{"compound": "Fe4BaO7", "space_group": "No. 176", "method": "r2SCAN", "remark": "not the ground state", "V/N [Å³/atom]": 13.5, "measured": "volume = 13.27 Å³/atom (diffraction)"}
{"compound": "ZnNi3O7", "space_group": "No. 148", "system": "biaxially strained by +1% in the (0001) plane", "method": "HSE06", "unit-cell edge length a [angstrom]": 7.419, "lattice parameter c [angstrom]": 14.17, "volumetric mass density [g/cm^3]": 5.213, "mean nearest-neighbour (NN) spacing [angstrom]": 1.849, "shortest Zn–neighbor distance in the first coordination shell [angstrom]": 1.955, "distance from zinc to the furthest atom in its first coordination sphere [angstrom]": 1.996}
{"compound": "PbH4", "space_group": "No. 217", "method": "RPA@r2SCAN", "ΔHf [eV per atom]": 0.56}
{"compound": "Al2NiV2B2", "space_group": "No. 65", "method": "PBEsol", "average DOS within approximately ±0.2 eV of the Fermi level [states/eV per atom]": 0.619}